Calculated properties

crystal & symmetry & system & functional & remark & result & expt. \\
\hline
chromium disilicide (CrSi$_{2}$) & Fddd & neutral Si antisite on the Cr site (Si$_{Cr}$), Si-rich limit, 36-atom supercell & r2SCAN & - & ΔE$_{f}$ 4.27 eV & - \\
Sr-Cu-Sn compound Sr$_{3}$CuSn$_{3}$ & P-1 & neutral H interstitial (H$_{i}$), 28-atom supercell & HSE06 & - & electronic DOS in a window of about ±0.4 eV centered on the Fermi energy 0.298 states/eV per atom & - \\
ZrCo$_{3}$Si$_{2}$ (zirconium cobalt silicide) & P6/mmm & - & r2SCAN & - & lattice parameter along the a axis 4.964 angstrom; cell parameter along the c axis 3.535 angstrom & - \\
ZrSSe & P63mc & - & r²SCAN+D3(BJ) & - & lattice parameter along the a axis 3.733 angstrom; cell parameter along the c axis 12.16 angstrom & - \\
Ta-Mo compound Ta$_{8}$Mo & I4/mmm & (110) facet, 13.9 Å slab & PBEsol & - & surface formation energy 2.66 J m⁻² & - \\
CaF2-type cobalt disilicide & - & As substituting for Co (As$_{Co}$), 1 out of 8 & OFR2 & - & electronic DOS in a window of about ±0.4 eV centered on the Fermi energy 0.232 states/eV per atom & - \\
Ti$_{3}$Nb$_{2}$C$_{4}$ (titanium niobium carbide) & C2/m & - & PBEsol & without LO-TO splitting & highest phonon wavenumber at q = 0 (without LO–TO splitting) 707 cm⁻¹ & - \\
Ti-V compound TiV$_{5}$ & - & (110) thin film, ~14 Å thick ({211} of the parent cubic lattice) & PBEsol & - & lattice parameter along the a axis 4.980 angstrom; b 4.993 angstrom; average nearest-neighbor distance 2.437 angstrom; thickness between the outermost atoms 12.87 angstrom & - \\
scandium orthotantalate (ScTaO$_{4}$) & P2/m & neutral Ta monovacancy (V$_{Ta}$), 24-atom supercell & rVV10 & doubtful: the cell, or its vacuum, may be too small for this result & M$_{tot}$ per cell 1 Bohr magnetons; maximum site-projected spin moment 0.601 Bohr magnetons & - \\
In4GaN5 & Imm2 & - & HSEsol & - & calculated smallest valence-to-conduction band gap at the same k-point 0.754 eV; reciprocal of the direction-averaged inverse hole effective mass 0.199 m_e & Ga0.2In0.8N (alloy, P63mc): band gap = 0.98 eV (film, 10 K, photoluminescence) \\
ScNi$_{2}$Si (scandium nickel silicide) & P6$_{3}$/mmc & neutral Ni monovacancy (V$_{Ni}$), 32-atom supercell, elemental reference states & r²SCAN+rVV10 & - & ΔE$_{f}$ 1.52 eV & - \\
Na3LaCl6 & R-3 & (10-10) surface, 8.1 Å film & r2SCAN & - & E$_{vac}$ − E$_{CBM}$ 3.00 eV & - \\
Zr-Au-In compound ZrAuIn & F-43m & - & HSE12s & - & calculated bandgap energy 0.53 eV & - \\
monoclinic wolframite-type cupric tungstate & P2/c & (001) facet, 10.0 Å slab & HSE06 & not the ground state & magnetic moment per atom 0.17 Bohr magnetons per atom & - \\
Ta-Nb-Mo-Al compound TaNbMoAl$_{9}$ & Cm & - & HISS & - & electronic DOS in a window of about ±0.4 eV centered on the Fermi energy 0.097 states/eV per atom; spin polarization around the Fermi energy 11.41 %; maximum site-projected spin moment 0.619 Bohr magnetons & - \\
TiCoCu & P4/nmm & Pd substituting for Cu, 1 in 8 & PBEsol & - & lattice parameter along the a axis 3.052 angstrom; cell parameter along the c axis 8.071 angstrom; mean dopant-site bond length (CN = 14) 2.758 angstrom; atomic volume change ΔΩ/Ω$_{0}$ 1.362 % & - \\
BaRu$_{2}$O$_{6}$ (barium ruthenium oxide) & Pbam & (100) facet, 6.0 Å slab & r²SCAN+D3(BJ)-ATM & - & surface formation energy 0.97 J m⁻² & - \\
Sc-Hf-Pd compound Sc$_{3}$HfPd$_{4}$ & R-3m & (11-20) facet, 9.3 Å slab & r2SCAN & - & electronic DOS in a window of about ±0.2 eV centered on the Fermi energy 0.713 states/eV per atom & - \\
Ta$_{6}$WC$_{7}$ (tantalum tungsten carbide) & P-1 & neutral H interstitial (H$_{i}$), 42-atom supercell & r2SCAN & - & electronic DOS in a window of about ±0.4 eV centered on the Fermi energy 0.308 states/eV per atom & - \\
Ti-Mn-Ru-Sn compound TiMnRuSn & F-43m & Ni substituting for Mn (Ni$_{Mn}$), 1 out of 8 & PBEsol & - & electronic DOS in a window of about ±0.4 eV centered on the Fermi energy 0.741 states/eV per atom; spin polarization around the Fermi energy -42.17 %; M$_{tot}$ per cell 4.974 Bohr magnetons; maximum site-projected spin moment 2.499 Bohr magnetons & - \\
GaAlPSb & Pm & neutral Sb antisite on the P site (Sb$_{P}$) (site 3 of 3), 24-atom supercell, elemental reference states & GAM & - & ΔE$_{f}$ 0.77 eV & - \\
F7 K2 Mn2 Rb1 & I4/mmm, #139 & iron-on-manganese substitution, 1 out of 4 & HSE06 & not the ground state & calculated widest gap in the density of states around E$_{F}$ 3.506 eV; calculated HOMO-LUMO energy gap ΔE$_{HL}$ 3.506 eV; M$_{tot}$ per cell 19 Bohr magnetons; maximum site-projected spin moment 4.440 Bohr magnetons & - \\
Y$_{3}$AuAl$_{3}$Si$_{2}$ (yttrium gold aluminum silicide) & P31m & neutral Si monovacancy (V$_{Si}$), 27-atom supercell & PBEsol & - & electronic DOS in a window of about ±0.4 eV centered on the Fermi energy 0.454 states/eV per atom & - \\
scheelite lutetium vanadate & - & Dy substituting for Lu (Dy$_{Lu}$), 1 out of 4 & DD-r²SCANH & doubtful & calculated widest gap in the density of states around E$_{F}$ 4.686 eV; calculated HOMO-LUMO energy gap ΔE$_{HL}$ 4.686 eV & undoped LuVO4 (I41/amd): band gap = 3.79 eV (normal-incidence reflectance maximum) \\
Mg2MnSe3 & Imm2 & (100) surface, 8.4 Å film & LDA & not the ground state & magnetic moment per atom 0.83 Bohr magnetons per atom & - \\
Sn5Ge7 & Cm & Tl substituting for Sn (site 2 of 5), 1 in 10 & HISS & - & electronic DOS in a window of about ±0.4 eV centered on the Fermi energy 0.129 states/eV per atom & - \\
Hf$_{2}$Mo$_{2}$C$_{3}$ (hafnium molybdenum carbide) & P-1 & neutral C monovacancy (V$_{C}$) (next to 3 Hf and 3 Mo), 35-atom supercell & r2SCAN & - & electronic DOS in a window of about ±0.4 eV centered on the Fermi energy 0.404 states/eV per atom & - \\
iridium(IV) oxide (IrO$_{2}$) & P4$_{2}$/mnm & Se substituting for Ir (Se$_{Ir}$), dopant: Se, 6.25% & optB86b-vdW & - & electronic DOS in a window of about ±0.4 eV centered on the Fermi energy 0.476 states/eV per atom & - \\
Cs$_{2}$PdS$_{2}$ (cesium palladium sulfide) & Immm & (010) facet, 14.7 Å slab & r²SCAN+SOC & - & E$_{vac}$ − E$_{CBM}$ 2.90 eV & - \\
Rh-Pd-Zn-Ga compound RhPdZnGa & F-43m & (110) facet, 4.2 Å slab & PBEsol & - & surface formation energy 1.53 J m⁻² & - \\
Y2Ni4GeSb3 & C222 & - & HSE06 & - & electronic DOS in a window of about ±0.4 eV centered on the Fermi energy 0.347 states/eV per atom & - \\
MoReS$_{4}$ (molybdenum rhenium sulfide) & - & neutral Mo monovacancy (V$_{Mo}$) (site 1 of 2) in a sheet, 36-atom supercell & r2SCAN & doubtful: a missing or small moment may come from starting with too little spin, or none & vacuum work function 5.04 eV & - \\